DFT results

| Compound | Space group | Case | observed | Functional | Remark | Result |
|---|---|---|---|---|---|---|
| PbZnSSe | P3m1 | - | - | AM05 | - | calculated smallest valence-to-conduction band gap at the same k-point 1.233 eV |
| vanadium molybdenum nitride VMoN2 | P-6m2, hexagonal | (0001) in-plane biaxial strain of +2%, no out-of-plane cell relaxation | - | PBEsol | - | min. optical phonon freq. at Γ (imag. as negative) 142.4 cm-1 |
| intermetallic Fe5Co3Ni2 | Cmmm, orthorhombic | (001) in-plane biaxial strain of +2%, no out-of-plane cell relaxation | - | PBEsol | - | net magnetization 1.9 Bohr magnetons per atom |
| Ti2CN | P4/mmm, tetragonal | pressure: 8 GPa | - | PBEsol | - | min. optical phonon freq. at Γ (imag. as negative) 306.5 cm-1 |
| WMoTe4 | - | sheet | - | r2SCAN+SOC | - | calculated smallest valence-to-conduction band gap at the same k-point 0.916 eV |
| A15 V3Si | Pm-3n, cubic | - | - | PBEsol | - | average DOS within approximately ±0.2 eV of the Fermi level 1.524 states/eV per atom |
| hafnium selenide HfSe2 | - | sheet, under an in-plane biaxial strain of +1.6% | - | PBE | - | calculated band-gap energy 0.9 eV |
| zinc blende SiSn | - | uniaxial [111] strain of -1% | - | GFN1-xTB (tight binding) | - | energy relative to the unstrained structure 0.622 meV per atom; σ (uniaxial, tension positive) -0.742 GPa |
| intermetallic Ag3Sn | P-6m2, hexagonal | - | Ag3Sn (Pmmn): density = 9.83 g/cm³ (aged filings) | LDA | - | density 10.23 g cm⁻³; average distance from each atom to its closest neighbor 2.842 Å; cell length a 2.993 Å; cell parameter along the c axis 9.252 Å; mean Ag-site bond distance (CN = 12) 2.925 Å |
| Se | Pbam, orthorhombic | - | - | r2SCAN+D3(BJ) | doubtful: it includes the strain energy of another functional's geometry | total-energy difference E − E_P3221 181.3 meV per atom |
| B2 HfPd | - | - | - | SCAN | - | average DOS within approximately ±0.2 eV of the Fermi level 0.787 states/eV per atom; average Fermi velocity 5.992 10⁵ m/s |
| rock salt BaS | Fm-3m, cubic | - | a = 6.386 Å (rock salt), density = 4.25 g/cm³ (cubic, 298 K) | PBEsol | - | cell length a 6.349 Å; density 4.396 g cm⁻³; average distance from each atom to its closest neighbor 3.175 Å; shortest bond length from S to its first coordination sphere 3.175 Å; distance from sulfur to the furthest atom in its first coordination sphere 3.175 Å |
| cadmium chloride CdCl2 | - | sheet, in-plane uniaxial ε = +2%, ⊥ shortest lattice translation | - | HSE06 | - | calculated band-gap energy 5.2 eV |
| AgLiSO4 | P63 | - | - | r2SCAN | - | hole effective mass (harmonic mean over directions) 5.391 m_e |
| zinc blende GaAs | - | (110) in-plane biaxial strain of +1.5%, no out-of-plane cell relaxation | unstrained GaAs (F-43m): highest zone-centre phonon = 269.1 cm⁻¹ (polycrystal, 295 K, micro-Raman) | LDA | without LO-TO splitting | highest Γ-point phonon frequency 265 cm-1 |
| indium copper oxide InCu7O4 | C2/m, monoclinic | (001)-plane biaxial strain: -2% | - | HSE06+D3(BJ) | - | calculated smallest valence-to-conduction band gap at the same k-point 1.291 eV |
| gold indium fluoride AuInF4 | Cmmm, orthorhombic | - | - | r2SCAN+D3(BJ)-ATM | - | CBM effective mass 0.55 m_e |
| HgZnS2 | P3m1 | - | - | PBEsol | - | min. optical phonon freq. at Γ (imag. as negative) 36.86 cm-1 |
| GeSiN2O | P21, monoclinic | (100)-plane biaxial strain: +1.5% | - | PBE | - | energy relative to the unstrained structure 4.173 meV per atom; half-trace of the in-plane stress tensor (compression negative) 3.357 GPa |
| La2Pt3Pd3 | P-4m2 | +1% biaxial strain in the (100) plane | - | LDA | - | calculated band-gap energy 0.0 eV |
| MoVS4 | P-6m2 | +3% biaxial strain in the (0001) plane | - | LDA | - | average DOS within approximately ±0.2 eV of the Fermi level 0.429 states/eV per atom; spin polarisation of the electronic states near the Fermi level -37.67 %; largest on-site spin moment 0.551 Bohr magnetons |
| B2AsSb | P-4m2, tetragonal | (001)-plane biaxial strain: +1% | - | MACE-MPA-0+D3(BJ) (machine-learned potential) | - | energy relative to the unstrained structure 1.664 meV per atom; half-trace of the in-plane stress tensor (compression negative) 1.663 GPa |
| Ru3Ir | P-3m1 | -2% biaxial strain in the (11-20) plane | - | r2SCAN | - | strain component in the direction normal to (11-20) 1.426 % |
| rubidium gallium vanadium fluoride Rb4GaVF12 | P-3m1, trigonal | uniaxial [0001] strain of +1.5% | - | PBEsol | doubtful | calculated smallest valence-to-conduction band gap at the same k-point 1.274 eV |
| HfPtS4 | P2/m | -1.6% uniaxial strain along [001] | - | PBE+D3(BJ) | - | distance from platinum to the furthest atom in its first coordination sphere 2.440 Å; mean strain normal to the load axis 0.361 % |
| intermetallic InBi | P4/mmm, tetragonal | - | InBi (P4/nmm): volume = 29.88 Å³/atom (diffraction) | PBEsol | - | cell volume per atom 29 Å^3/atom |
| zinc tin oxide ZnSnO2 | - | sheet | - | PBEsol | - | calculated smallest valence-to-conduction band gap at the same k-point 2.716 eV |
| AgSbO2 | P4mm, tetragonal | - | - | LDA | - | calculated smallest valence-to-conduction band gap at the same k-point 1.003 eV |
| In7BAs8 | Pmm2, orthorhombic | - | - | PBEsol | - | density 5.612 g cm⁻³; average distance from each atom to its closest neighbor 2.492 Å; cell length a 4.188 Å; unit cell dimension b 8.398 Å; cell parameter along the c axis 11.89 Å; mean B-site bond distance (CN = 4) 2.244 Å |
| MgHfSi2O7 | C2 | +2.4% biaxial strain in the (010) plane | - | PET-MAD-S 1.6 (machine-learned potential) | - | cell volume per atom 12 Å^3/atom |
| tin silicide SnSi3 | R3m, rhombohedral | uniaxial [0001] strain of -1.5% | - | GW (G0W0@PBE) | - | calculated smallest valence-to-conduction band gap at the same k-point 0.747 eV |
| HfSi5N8 | I-4 | - | - | HSE06@PBE | - | calculated band-gap energy 4.8 eV |